Relaxed structures from a DFT study of S on O's site in La2O3 (Ia-3)

They can include metastable forms and reference structures, such as a clean host or a free molecule. Learned potentials proposed many of the starting structures, and made any amorphous part.

A periodic cell (La32O47S, charge +1, net moment 1 μB), relaxed in HSE06:
80
Lattice="0 0 -11.3787 0 11.3787 0 11.3787 0 0" pbc="T T T"
La 2.877 3.19 -11.358
La 8.534 8.206 -11.371
La 2.852 8.84 -11.376
La 11.377 11.34 -11.35
La 8.492 2.485 -11.334
La 0.005 5.742 -11.317
O 4.108 1.453 -10.232
O 7.275 4.214 -10.191
O 1.575 7.18 -10.219
O 9.822 9.892 -10.237
O 10.233 1.571 -9.929
O 1.155 4.093 -9.93
O 6.871 7.243 -9.914
O 4.543 9.769 -9.945
O 7.131 1.143 -9.824
O 4.251 4.518 -9.811
O 9.921 6.861 -9.762
O 1.474 10.2 -9.796
La 5.718 2.843 -8.881
La 0.012 8.515 -8.86
La 2.564 5.722 -8.568
La 3.201 11.344 -8.555
La 8.811 11.34 -8.579
La 8.23 5.663 -8.514
La 0.023 2.815 -8.182
La 5.698 8.505 -8.214
O 1.509 1.114 -7.296
O 4.251 6.853 -7.252
O 7.133 10.179 -7.261
O 4.601 1.557 -7.193
O 9.96 4.496 -7.217
O 10.179 9.742 -7.177
O 6.883 4.067 -7.132
O 1.172 7.273 -7.124
O 9.69 1.363 -6.972
O 1.744 4.274 -6.988
O 7.29 7.126 -6.859
O 4.12 9.896 -6.858
La 3.016 2.61 -5.861
La 11.308 11.24 -5.845
La 8.557 3.106 -5.694
La 0.095 5.64 -5.68
La 5.737 5.688 -5.676
La 2.872 8.2 -5.689
La 8.516 8.817 -5.683
La 5.694 11.338 -5.692
S 0.325 2.531 -4.824
O 4.148 4.233 -4.561
O 7.248 1.439 -4.525
O 9.833 7.119 -4.537
O 1.582 10.005 -4.532
O 4.109 1.194 -4.158
O 4.545 7.266 -4.219
O 6.856 9.775 -4.222
O 9.922 10.201 -4.155
O 10.175 4.139 -4.078
O 7.178 4.5 -4.096
O 1.49 6.865 -4.103
La 5.688 2.835 -3.188
La 0.002 8.528 -3.191
La 3.189 5.679 -2.838
La 8.846 5.729 -2.825
La 2.57 11.313 -2.792
La 8.215 11.371 -2.848
La 5.704 8.514 -2.517
La 11.3 2.932 -2.155
O 7.161 6.851 -1.592
O 4.21 10.219 -1.627
O 9.882 1.137 -1.509
O 6.836 1.568 -1.476
O 4.541 4.103 -1.474
O 1.477 4.594 -1.5
O 10.211 7.301 -1.462
O 1.192 9.785 -1.471
O 1.593 1.464 -1.232
O 4.122 7.143 -1.159
O 7.269 9.912 -1.164
O 9.738 4.28 -1.066
La 5.712 5.68 -0.001
La 5.685 11.375 -0.019

A periodic cell (La32O47S), relaxed in HSE06 with forces of up to 0.13 eV/Å left:
80
Lattice="0 0 -11.3787 0 11.3787 0 11.3787 0 0" pbc="T T T"
La 11.376 0.001 -11.364
La 2.839 3.19 -11.357
La 5.687 5.692 -11.375
La 8.515 8.213 -11.368
La 8.481 2.496 -11.341
La 11.367 5.757 -11.33
O 4.119 1.459 -10.25
O 7.252 4.221 -10.188
O 1.577 7.174 -10.219
O 9.795 9.915 -10.232
O 4.546 9.755 -9.96
O 10.202 1.587 -9.915
O 1.137 4.122 -9.915
O 6.857 7.239 -9.906
O 7.138 1.146 -9.822
O 4.224 4.523 -9.788
O 9.909 6.863 -9.762
O 1.469 10.194 -9.814
La 5.716 2.842 -8.888
La 0.002 8.517 -8.877
La 3.215 11.339 -8.579
La 8.827 11.361 -8.56
La 2.519 5.712 -8.543
La 8.222 5.66 -8.51
La 0.022 2.815 -8.193
La 5.692 8.502 -8.213
O 1.519 1.123 -7.413
O 4.24 6.832 -7.263
O 7.14 10.18 -7.283
O 4.641 1.506 -7.227
O 9.945 4.495 -7.207
O 10.153 9.72 -7.22
O 6.878 4.07 -7.129
O 1.159 7.278 -7.13
O 9.786 1.388 -6.905
O 1.658 4.246 -6.92
O 7.285 7.122 -6.861
O 4.116 9.879 -6.863
La 3.068 2.615 -5.904
La 0.005 11.198 -5.897
La 5.733 5.683 -5.678
La 2.865 8.18 -5.686
La 8.527 8.825 -5.697
La 5.704 11.332 -5.691
La 8.587 3.143 -5.638
La 0.041 5.62 -5.622
O 4.158 4.231 -4.566
O 7.283 1.437 -4.517
O 9.825 7.155 -4.538
O 1.606 9.931 -4.537
S 0.926 1.925 -4.426
O 4.219 1.167 -4.169
O 4.544 7.256 -4.219
O 6.868 9.766 -4.226
O 9.934 10.193 -4.181
O 10.133 4.197 -4.1
O 7.149 4.513 -4.09
O 1.483 6.846 -4.088
La 5.694 2.823 -3.185
La 0.007 8.543 -3.192
La 8.238 11.369 -2.862
La 2.524 0.004 -2.833
La 3.184 5.663 -2.842
La 8.836 5.738 -2.842
La 5.684 8.53 -2.518
La 11.244 2.995 -2.227
O 7.119 6.877 -1.565
O 4.212 10.229 -1.617
O 9.859 1.169 -1.51
O 6.838 1.566 -1.476
O 4.525 4.095 -1.467
O 1.454 4.615 -1.5
O 10.204 7.331 -1.452
O 1.169 9.821 -1.482
O 4.096 7.143 -1.167
O 7.275 9.919 -1.175
O 1.557 1.49 -1.144
O 9.69 4.322 -1.048
La 2.838 8.861 -0.024
La 5.684 11.374 -0.037

A periodic cell (La32O47S, charge -1, net moment 1 μB), relaxed in HSE06:
80
Lattice="0 0 -11.3787 0 11.3787 0 11.3787 0 0" pbc="T T T"
La 2.847 3.198 -11.369
La 8.524 8.216 -11.374
La 11.377 11.377 -11.357
La 8.466 2.495 -11.318
La 0.007 5.75 -11.318
O 4.104 1.473 -10.246
O 7.245 4.231 -10.186
O 1.594 7.164 -10.22
O 9.801 9.911 -10.232
O 4.546 9.762 -9.964
O 10.195 1.581 -9.913
O 1.144 4.101 -9.91
O 4.218 4.572 -9.899
O 6.871 7.254 -9.919
O 7.132 1.137 -9.807
O 9.925 6.864 -9.765
O 1.471 10.184 -9.815
La 0.027 8.499 -8.868
La 5.654 2.91 -8.839
La 3.222 11.344 -8.572
La 8.823 11.359 -8.56
La 2.574 5.645 -8.487
La 8.235 5.658 -8.51
La 0.019 2.817 -8.182
La 5.697 8.509 -8.217
O 1.512 1.112 -7.43
O 4.229 6.918 -7.285
O 7.153 10.171 -7.275
O 4.665 1.441 -7.229
O 9.948 4.505 -7.206
O 10.163 9.711 -7.211
O 6.977 4.05 -7.145
O 1.162 7.276 -7.116
O 9.785 1.378 -6.904
O 1.563 4.243 -6.894
O 7.274 7.11 -6.881
O 4.117 9.888 -6.854
La 3.103 2.657 -5.939
La 0.004 11.21 -5.885
La 5.657 5.604 -5.765
La 2.868 8.19 -5.687
La 8.517 8.81 -5.697
La 5.704 11.332 -5.687
La 8.594 3.141 -5.638
La 0.04 5.619 -5.622
O 7.294 1.429 -4.507
O 4.138 4.219 -4.488
O 9.813 7.16 -4.529
O 1.603 9.941 -4.532
S 0.931 1.947 -4.429
O 4.238 1.156 -4.157
O 4.528 7.249 -4.233
O 6.875 9.758 -4.22
O 9.929 10.193 -4.175
O 10.128 4.204 -4.09
O 7.14 4.497 -4.108
O 1.474 6.857 -4.08
La 5.693 2.826 -3.18
La 0.004 8.543 -3.188
La 8.82 5.737 -2.853
La 8.237 11.368 -2.855
La 2.523 0.021 -2.844
La 3.184 5.667 -2.847
La 5.678 8.528 -2.532
La 11.237 2.986 -2.234
O 7.126 6.895 -1.583
O 4.209 10.237 -1.621
O 9.857 1.163 -1.502
O 6.838 1.568 -1.462
O 4.535 4.099 -1.475
O 1.447 4.611 -1.501
O 1.167 9.82 -1.479
O 10.212 7.325 -1.45
O 4.103 7.157 -1.178
O 7.272 9.924 -1.169
O 1.55 1.485 -1.149
O 9.684 4.317 -1.046
La 5.682 0.009 -0.021
La 5.694 5.696 -0.011
La 2.84 8.857 -0.021

A periodic cell (La32O47S, charge +6), relaxed in DD-RSH-CAM with forces of up to 0.11 eV/Å left:
80
Lattice="0 0 -11.3787 0 11.3787 0 11.3787 0 0" pbc="T T T"
La 2.915 3.22 -11.377
La 5.682 0.038 -11.313
La 8.442 2.599 -11.307
La 0.029 5.714 -11.296
La 3.046 8.76 -11.216
La 0.103 0.154 -11.048
O 4.1 1.468 -10.215
O 7.333 4.227 -10.23
O 1.607 7.178 -10.208
O 9.888 10.03 -10.195
O 10.191 1.655 -9.953
O 1.207 4.103 -9.917
O 6.911 7.291 -9.938
O 4.56 9.784 -9.896
O 1.522 10.231 -9.852
O 7.154 1.203 -9.808
O 4.27 4.547 -9.825
O 9.945 6.911 -9.802
La 5.719 2.911 -8.868
La 0.023 8.502 -8.874
La 3.236 0.016 -8.536
La 8.814 0.025 -8.535
La 2.572 5.705 -8.544
La 8.244 5.708 -8.548
La 0.023 2.907 -8.196
La 5.719 8.508 -8.224
O 9.945 4.509 -7.29
O 4.268 6.872 -7.267
O 7.16 10.209 -7.273
O 1.52 1.182 -7.185
O 4.578 1.624 -7.197
O 6.898 4.133 -7.157
O 1.204 7.296 -7.168
O 10.221 9.773 -7.104
O 1.61 4.235 -6.879
O 7.33 7.19 -6.864
O 4.116 9.942 -6.878
O 9.881 1.396 -6.846
La 0.092 11.251 -5.996
La 3.072 2.662 -5.883
La 0.033 5.685 -5.789
La 8.436 8.807 -5.774
La 5.684 11.37 -5.767
La 8.552 3.168 -5.7
La 5.748 5.719 -5.701
La 2.91 8.199 -5.72
O 4.176 4.256 -4.575
O 7.155 1.479 -4.547
O 9.829 7.247 -4.505
O 1.548 9.985 -4.442
O 10.337 4.094 -4.259
O 4.056 1.247 -4.171
O 1.513 6.78 -4.151
O 4.558 7.284 -4.224
O 6.866 9.811 -4.247
O 7.216 4.531 -4.113
O 10.099 10.601 -3.741
La 5.683 2.935 -3.209
La 0.055 8.225 -3.247
La 2.701 0.008 -2.852
S 11.013 0.034 -2.861
La 3.262 5.715 -2.856
La 8.849 5.696 -2.851
La 7.829 0.02 -2.849
La 0.083 3.172 -2.452
La 5.693 8.475 -2.496
O 10.103 0.862 -1.996
O 0.234 10.414 -1.922
O 1.5 4.645 -1.564
O 7.223 6.875 -1.598
O 6.856 1.6 -1.455
O 4.559 4.146 -1.486
O 10.309 7.245 -1.474
O 4.069 10.174 -1.546
O 1.568 1.506 -1.362
O 9.861 4.133 -1.207
O 7.16 9.933 -1.155
O 4.175 7.17 -1.128
La 5.75 5.705 -0.006
La 8.566 8.247 -0.014

A periodic cell (La32O47S, charge +5, net moment 1 μB), relaxed in DD-RSH-CAM with forces of up to 0.15 eV/Å left:
80
Lattice="0 0 -11.3787 0 11.3787 0 11.3787 0 0" pbc="T T T"
La 5.675 0.007 -11.323
La 8.454 2.593 -11.303
La 0.011 5.725 -11.296
La 2.89 8.824 -11.339
La 0.128 11.367 -11.182
O 4.085 1.471 -10.25
O 7.314 4.229 -10.239
O 1.58 7.174 -10.203
O 9.854 9.972 -10.228
O 10.205 1.607 -10.005
O 1.194 4.111 -9.926
O 6.875 7.281 -9.936
O 4.506 9.809 -9.924
O 7.154 1.209 -9.808
O 4.241 4.54 -9.83
O 9.92 6.88 -9.797
O 1.465 10.25 -9.723
La 5.704 2.901 -8.892
La 0 8.486 -8.871
La 3.224 0.013 -8.56
La 8.823 0.018 -8.58
La 2.545 5.713 -8.547
La 8.216 5.705 -8.548
La 5.677 8.528 -8.252
La 0.007 2.908 -8.223
O 9.926 4.519 -7.288
O 4.242 6.881 -7.269
O 7.135 10.214 -7.299
O 1.512 1.216 -7.198
O 4.568 1.636 -7.203
O 6.876 4.13 -7.17
O 1.191 7.306 -7.158
O 10.188 9.761 -7.137
O 9.867 1.4 -6.871
O 1.586 4.25 -6.872
O 7.303 7.19 -6.872
O 4.096 9.946 -6.879
La 0.096 11.242 -6.065
La 3.05 2.645 -5.87
La 5.662 0 -5.769
La 0.008 5.731 -5.762
La 8.433 8.798 -5.784
La 8.538 3.18 -5.711
La 5.727 5.723 -5.709
La 2.889 8.212 -5.723
O 7.154 1.48 -4.554
O 4.16 4.265 -4.58
O 9.82 7.281 -4.483
O 1.498 10.032 -4.488
O 10.316 4.117 -4.266
O 6.873 9.817 -4.26
O 4.047 1.247 -4.181
O 4.546 7.299 -4.239
O 7.196 4.535 -4.133
O 1.498 6.836 -4.122
O 10.128 10.575 -3.763
La 5.661 2.925 -3.216
La 0.122 8.33 -3.113
S 11.032 0.132 -2.985
La 7.824 0.018 -2.856
La 3.251 5.734 -2.863
La 8.847 5.735 -2.868
La 2.658 11.298 -2.782
La 0.071 3.205 -2.459
La 5.695 8.486 -2.501
O 10.128 0.858 -2.01
O 1.49 4.667 -1.569
O 7.187 6.859 -1.596
O 4.232 10.216 -1.578
O 6.876 1.599 -1.468
O 4.536 4.145 -1.49
O 10.243 7.227 -1.459
O 1.519 1.517 -1.415
O 1.153 9.792 -1.411
O 9.852 4.143 -1.207
O 4.139 7.188 -1.159
O 7.21 9.928 -1.161
La 2.894 3.22 -0.008
La 5.705 5.718 -0.011
La 8.544 8.223 -0.009

A periodic cell (La32O47S, charge +4), relaxed in DD-RSH-CAM:
80
Lattice="0 0 -11.3787 0 11.3787 0 11.3787 0 0" pbc="T T T"
La 5.684 0.01 -11.326
La 8.489 2.576 -11.326
La 0.022 5.739 -11.309
La 2.939 8.774 -11.307
La 0.122 11.286 -11.301
O 4.1 1.48 -10.239
O 7.336 4.218 -10.236
O 1.589 7.151 -10.166
O 9.854 9.94 -10.245
O 10.237 1.571 -10.038
O 1.193 4.118 -9.92
O 6.865 7.273 -9.924
O 4.552 9.855 -9.885
O 7.179 1.213 -9.813
O 4.253 4.534 -9.823
O 9.928 6.875 -9.786
O 1.455 10.266 -9.737
La 5.72 2.895 -8.89
La 0.013 8.5 -8.869
La 3.209 0.02 -8.567
La 8.852 0.02 -8.601
La 2.551 5.705 -8.528
La 8.22 5.707 -8.54
La 0.006 2.903 -8.225
La 5.686 8.541 -8.234
O 9.927 4.529 -7.276
O 4.246 6.887 -7.259
O 7.143 10.229 -7.296
O 1.501 1.234 -7.174
O 4.558 1.647 -7.198
O 6.876 4.139 -7.162
O 1.192 7.308 -7.145
O 10.197 9.777 -7.137
O 9.849 1.427 -6.901
O 1.582 4.254 -6.859
O 7.314 7.203 -6.856
O 4.088 9.953 -6.873
La 0.056 11.283 -6.004
La 3.036 2.638 -5.854
La 5.655 0.007 -5.765
La 8.451 8.829 -5.764
La 8.537 3.189 -5.704
La 5.729 5.735 -5.697
La 0.007 5.753 -5.733
La 2.877 8.224 -5.709
O 7.132 1.498 -4.566
O 4.15 4.277 -4.574
O 9.818 7.29 -4.485
O 1.508 10.024 -4.489
O 10.31 4.138 -4.255
O 6.857 9.819 -4.264
O 4.032 1.243 -4.168
O 4.539 7.304 -4.233
O 7.194 4.547 -4.125
O 1.48 6.885 -4.091
O 10.036 10.633 -3.869
La 5.649 2.925 -3.214
La 0.123 8.438 -3.081
S 10.993 0.18 -3.01
La 7.836 0.034 -2.862
La 3.23 5.742 -2.856
La 8.868 5.756 -2.868
La 2.629 11.257 -2.743
La 0.042 3.158 -2.467
La 5.707 8.49 -2.5
O 10.035 0.991 -2.048
O 1.488 4.638 -1.566
O 7.196 6.856 -1.591
O 4.289 10.224 -1.581
O 6.87 1.622 -1.467
O 4.524 4.139 -1.485
O 10.241 7.258 -1.451
O 1.53 1.486 -1.362
O 1.366 9.612 -1.335
O 9.86 4.171 -1.2
O 4.175 7.154 -1.167
O 7.236 9.925 -1.153
La 2.881 3.209 -0.004
La 5.722 5.695 -0.015
La 8.542 8.215 -0.002

A periodic cell (La32O47S, charge +3, net moment 1 μB), relaxed in DD-RSH-CAM:
80
Lattice="0 0 -11.3787 0 11.3787 0 11.3787 0 0" pbc="T T T"
La 2.888 3.18 -11.362
La 8.524 8.194 -11.37
La 5.702 11.359 -11.366
La 8.502 2.466 -11.324
La 0.009 5.711 -11.328
La 2.866 8.823 -11.336
La 0.007 11.318 -11.327
O 4.108 1.447 -10.209
O 7.279 4.205 -10.205
O 1.56 7.162 -10.215
O 9.776 9.902 -10.196
O 1.168 4.085 -9.926
O 6.858 7.263 -9.926
O 4.513 9.808 -9.895
O 7.164 1.119 -9.796
O 10.224 1.536 -9.839
O 4.247 4.51 -9.831
O 9.914 6.848 -9.785
O 1.453 10.211 -9.744
La 5.694 2.837 -8.907
La 0.002 8.495 -8.879
La 2.595 5.726 -8.587
La 8.833 11.297 -8.595
La 8.198 5.692 -8.54
La 3.186 11.356 -8.53
La 0.054 2.888 -8.187
La 5.698 8.533 -8.206
O 4.562 1.597 -7.17
O 6.79 4.11 -7.155
O 9.913 4.502 -7.245
O 4.244 6.884 -7.245
O 10.191 9.75 -7.15
O 7.153 10.203 -7.242
O 1.458 1.193 -7.069
O 1.157 7.304 -7.131
O 1.74 4.321 -6.988
O 7.272 7.146 -6.853
O 4.104 9.922 -6.853
O 9.738 1.392 -6.816
La 3.02 2.63 -5.834
La 0.088 5.757 -5.785
La 11.372 11.092 -5.77
La 8.329 3.178 -5.743
La 5.688 5.743 -5.673
La 2.887 8.202 -5.678
La 8.486 8.813 -5.662
La 5.671 11.338 -5.677
S 11.305 2.663 -5.061
O 7.201 1.46 -4.54
O 4.15 4.256 -4.522
O 9.814 7.043 -4.505
O 1.593 9.964 -4.479
O 10.367 3.767 -4.285
O 4.527 7.285 -4.208
O 6.852 9.793 -4.214
O 4.064 1.221 -4.125
O 7.221 4.493 -4.117
O 1.465 6.844 -4.129
O 9.937 10.15 -4.121
La 5.66 2.835 -3.158
La 0.003 8.478 -3.139
La 3.184 5.692 -2.825
La 8.831 5.726 -2.782
La 8.199 11.373 -2.841
La 2.614 11.247 -2.737
La 5.709 8.515 -2.499
La 11.351 2.84 -2.174
O 7.19 6.83 -1.611
O 4.232 10.193 -1.579
O 9.911 1.129 -1.483
O 6.849 1.559 -1.461
O 4.529 4.109 -1.467
O 1.463 4.523 -1.525
O 10.196 7.251 -1.453
O 1.199 9.749 -1.421
O 1.591 1.422 -1.237
O 9.798 4.204 -1.155
O 7.276 9.908 -1.172
O 4.131 7.143 -1.15
La 5.705 5.674 -0.003

A periodic cell (La32O47S, charge +2), relaxed in DD-RSH-CAM:
80
Lattice="0 0 -11.3787 0 11.3787 0 11.3787 0 0" pbc="T T T"
La 8.538 8.188 -11.364
La 5.682 11.361 -11.365
La 8.495 2.461 -11.325
La 2.897 3.185 -11.342
La 0.017 5.724 -11.306
La 2.86 8.827 -11.342
La 11.37 11.303 -11.325
O 4.1 1.443 -10.193
O 7.281 4.202 -10.191
O 1.569 7.171 -10.202
O 9.826 9.867 -10.22
O 10.243 1.555 -9.922
O 1.165 4.078 -9.925
O 6.865 7.248 -9.915
O 4.512 9.796 -9.895
O 7.131 1.138 -9.814
O 4.259 4.511 -9.82
O 9.92 6.846 -9.761
O 1.463 10.21 -9.744
La 5.705 2.834 -8.885
La 0.004 8.509 -8.856
La 2.585 5.713 -8.572
La 8.801 11.322 -8.576
La 8.212 5.673 -8.525
La 3.184 11.35 -8.518
La 0.003 2.829 -8.166
La 5.692 8.513 -8.197
O 4.564 1.587 -7.163
O 9.933 4.494 -7.223
O 4.25 6.867 -7.234
O 7.129 10.169 -7.233
O 1.461 1.187 -7.086
O 6.849 4.069 -7.138
O 1.177 7.281 -7.121
O 10.185 9.737 -7.135
O 9.653 1.342 -6.988
O 1.752 4.296 -6.994
O 7.281 7.126 -6.852
O 4.106 9.912 -6.848
La 3.017 2.631 -5.831
La 8.453 3.074 -5.772
La 0.112 5.727 -5.763
La 11.241 11.235 -5.799
La 5.725 5.707 -5.663
La 2.881 8.206 -5.674
La 8.491 8.809 -5.661
La 5.681 11.331 -5.675
S 0.052 2.792 -4.878
O 7.227 1.429 -4.524
O 4.166 4.246 -4.528
O 9.825 7.057 -4.515
O 1.551 10.006 -4.498
O 10.366 3.873 -4.181
O 4.537 7.271 -4.202
O 6.839 9.774 -4.205
O 4.086 1.21 -4.133
O 7.24 4.472 -4.115
O 1.481 6.861 -4.119
O 9.898 10.171 -4.119
La 5.69 2.833 -3.173
La -0.001 8.509 -3.168
La 3.191 5.682 -2.824
La 8.854 5.709 -2.797
La 2.598 11.257 -2.758
La 8.191 11.356 -2.823
La 5.711 8.501 -2.492
La 11.354 2.858 -2.1
O 7.195 6.817 -1.611
O 4.222 10.188 -1.593
O 9.897 1.116 -1.497
O 6.834 1.55 -1.462
O 4.544 4.105 -1.467
O 1.484 4.55 -1.492
O 10.205 7.26 -1.455
O 1.206 9.745 -1.439
O 1.61 1.424 -1.222
O 9.779 4.23 -1.108
O 4.132 7.135 -1.143
O 7.263 9.896 -1.146
La 5.72 5.667 0

A periodic cell (La32O47S, charge +1, net moment 1 μB), relaxed in DD-RSH-CAM:
80
Lattice="0 0 -11.3787 0 11.3787 0 11.3787 0 0" pbc="T T T"
La 2.878 3.196 -11.357
La 8.534 8.204 -11.368
La 2.85 8.841 -11.374
La 8.491 2.476 -11.336
La 0.01 5.743 -11.316
La 11.373 11.334 -11.345
O 4.115 1.456 -10.233
O 7.272 4.212 -10.19
O 1.574 7.177 -10.213
O 9.823 9.89 -10.23
O 10.23 1.568 -9.928
O 1.159 4.097 -9.931
O 6.872 7.243 -9.914
O 4.539 9.768 -9.946
O 7.133 1.146 -9.827
O 4.25 4.517 -9.817
O 9.923 6.864 -9.764
O 1.475 10.191 -9.796
La 5.716 2.842 -8.885
La 0.011 8.513 -8.862
La 2.562 5.717 -8.565
La 3.205 11.346 -8.558
La 8.816 11.344 -8.576
La 8.226 5.666 -8.519
La 0.026 2.813 -8.177
La 5.698 8.51 -8.208
O 1.511 1.11 -7.312
O 4.251 6.859 -7.254
O 7.135 10.178 -7.259
O 4.597 1.557 -7.194
O 9.957 4.495 -7.217
O 10.181 9.747 -7.175
O 6.888 4.071 -7.135
O 1.174 7.269 -7.122
O 9.695 1.365 -6.977
O 1.739 4.275 -6.99
O 7.288 7.126 -6.864
O 4.119 9.896 -6.861
La 3.015 2.608 -5.862
La 11.313 11.24 -5.845
La 8.551 3.104 -5.704
La 0.101 5.645 -5.688
La 5.733 5.69 -5.677
La 2.876 8.191 -5.69
La 8.515 8.824 -5.683
La 5.693 11.335 -5.695
S 0.327 2.531 -4.802
O 4.154 4.232 -4.562
O 7.245 1.437 -4.524
O 9.829 7.116 -4.527
O 1.579 10.002 -4.527
O 4.114 1.198 -4.162
O 4.544 7.265 -4.217
O 6.857 9.777 -4.221
O 9.92 10.191 -4.158
O 10.168 4.143 -4.088
O 7.182 4.503 -4.102
O 1.49 6.87 -4.107
La 5.691 2.838 -3.194
La 0 8.528 -3.193
La 3.193 5.679 -2.842
La 8.841 5.74 -2.812
La 2.566 11.313 -2.792
La 8.213 11.371 -2.848
La 5.701 8.518 -2.512
La 11.305 2.927 -2.145
O 7.162 6.856 -1.591
O 4.206 10.219 -1.626
O 9.88 1.136 -1.499
O 6.837 1.562 -1.478
O 4.538 4.109 -1.477
O 1.482 4.592 -1.493
O 10.203 7.299 -1.46
O 1.197 9.784 -1.47
O 1.585 1.463 -1.226
O 4.125 7.143 -1.163
O 7.266 9.911 -1.167
O 9.743 4.279 -1.074
La 5.713 5.681 -0.001
La 5.686 11.374 -0.017

A periodic cell (La32O47S), relaxed in DD-RSH-CAM:
80
Lattice="0 0 -11.3787 0 11.3787 0 11.3787 0 0" pbc="T T T"
La 2.845 3.195 -11.357
La 5.688 5.694 -11.377
La 8.515 8.207 -11.37
La -0.001 11.374 -11.361
La 8.482 2.487 -11.341
La 11.37 5.756 -11.329
O 4.125 1.46 -10.247
O 7.254 4.222 -10.187
O 1.573 7.175 -10.217
O 9.797 9.911 -10.23
O 4.54 9.756 -9.961
O 10.202 1.582 -9.915
O 1.142 4.121 -9.915
O 6.858 7.239 -9.906
O 7.14 1.15 -9.824
O 4.226 4.522 -9.792
O 9.908 6.862 -9.767
O 1.471 10.185 -9.813
La 5.718 2.843 -8.896
La 11.377 8.513 -8.881
La 3.22 11.342 -8.581
La 8.832 11.36 -8.563
La 2.515 5.712 -8.544
La 8.215 5.663 -8.51
La 0.024 2.809 -8.186
La 5.689 8.505 -8.209
O 1.519 1.118 -7.42
O 4.239 6.837 -7.261
O 7.138 10.179 -7.281
O 4.641 1.51 -7.228
O 9.944 4.49 -7.205
O 10.15 9.72 -7.22
O 6.882 4.076 -7.132
O 1.162 7.274 -7.13
O 9.786 1.384 -6.911
O 1.66 4.248 -6.926
O 7.282 7.127 -6.865
O 4.118 9.881 -6.864
La 3.073 2.613 -5.903
La 0.003 11.19 -5.897
La 5.735 5.685 -5.677
La 2.864 8.172 -5.685
La 8.524 8.833 -5.696
La 5.705 11.333 -5.687
La 8.588 3.148 -5.637
La 0.04 5.617 -5.62
O 4.163 4.233 -4.569
O 7.284 1.439 -4.511
O 9.824 7.156 -4.537
O 1.604 9.926 -4.534
S 0.916 1.934 -4.422
O 4.225 1.171 -4.169
O 4.543 7.255 -4.217
O 6.868 9.769 -4.223
O 9.931 10.186 -4.182
O 10.123 4.205 -4.099
O 7.15 4.513 -4.094
O 1.483 6.844 -4.091
La 5.695 2.825 -3.192
La 0.008 8.54 -3.199
La 8.233 11.372 -2.86
La 2.518 0.006 -2.835
La 3.188 5.665 -2.844
La 8.84 5.741 -2.842
La 5.681 8.532 -2.51
La 11.245 2.993 -2.217
O 7.116 6.883 -1.564
O 4.207 10.232 -1.615
O 9.859 1.169 -1.501
O 6.837 1.565 -1.477
O 4.522 4.1 -1.47
O 1.457 4.61 -1.494
O 10.201 7.328 -1.453
O 1.175 9.823 -1.486
O 4.097 7.143 -1.169
O 7.273 9.918 -1.178
O 1.554 1.49 -1.139
O 9.693 4.32 -1.053
La 2.836 8.865 -0.025
La 5.685 11.373 -0.036

A periodic cell (La32O47S, charge -1, net moment 1 μB), relaxed in DD-RSH-CAM with forces of up to 0.12 eV/Å left:
80
Lattice="0 0 -11.3787 0 11.3787 0 11.3787 0 0" pbc="T T T"
La 2.848 3.203 -11.369
La 8.524 8.211 -11.376
La 11.375 11.374 -11.359
La 8.466 2.49 -11.317
La 0.008 5.749 -11.315
O 4.108 1.473 -10.244
O 7.243 4.23 -10.185
O 1.588 7.166 -10.22
O 9.802 9.91 -10.23
O 4.543 9.767 -9.962
O 10.195 1.577 -9.914
O 1.149 4.103 -9.909
O 4.218 4.569 -9.9
O 6.872 7.253 -9.92
O 7.135 1.137 -9.811
O 9.925 6.867 -9.769
O 1.47 10.182 -9.817
La 0.024 8.499 -8.873
La 5.657 2.91 -8.845
La 3.225 11.346 -8.57
La 8.827 11.358 -8.561
La 2.569 5.648 -8.487
La 8.23 5.659 -8.512
La 0.022 2.815 -8.177
La 5.697 8.51 -8.213
O 1.513 1.112 -7.429
O 4.229 6.924 -7.283
O 7.153 10.17 -7.273
O 4.661 1.444 -7.23
O 9.949 4.501 -7.206
O 10.161 9.713 -7.212
O 6.98 4.055 -7.146
O 1.165 7.275 -7.118
O 9.787 1.375 -6.91
O 1.564 4.245 -6.899
O 7.273 7.112 -6.886
O 4.12 9.89 -6.856
La 3.107 2.658 -5.938
La 0 11.206 -5.887
La 5.657 5.605 -5.765
La 2.868 8.187 -5.689
La 8.515 8.814 -5.697
La 5.705 11.335 -5.691
La 8.593 3.147 -5.64
La 0.04 5.616 -5.624
O 7.291 1.43 -4.504
O 4.145 4.22 -4.485
O 9.813 7.16 -4.527
O 1.598 9.94 -4.529
S 0.922 1.954 -4.429
O 4.242 1.158 -4.158
O 4.522 7.249 -4.232
O 6.875 9.762 -4.221
O 9.928 10.186 -4.178
O 10.124 4.208 -4.09
O 7.14 4.494 -4.111
O 1.474 6.859 -4.085
La 5.694 2.827 -3.183
La 0.004 8.54 -3.193
La 8.825 5.737 -2.853
La 8.232 11.369 -2.855
La 2.523 0.014 -2.84
La 3.187 5.667 -2.847
La 5.68 8.526 -2.528
La 11.237 2.987 -2.225
O 7.126 6.896 -1.581
O 4.211 10.232 -1.616
O 9.855 1.166 -1.497
O 6.839 1.565 -1.461
O 4.533 4.102 -1.475
O 1.446 4.609 -1.494
O 1.171 9.818 -1.478
O 10.21 7.32 -1.45
O 4.106 7.157 -1.18
O 7.27 9.923 -1.171
O 1.547 1.482 -1.148
O 9.688 4.316 -1.048
La 5.683 0.008 -0.02
La 5.693 5.697 -0.01
La 2.842 8.859 -0.017
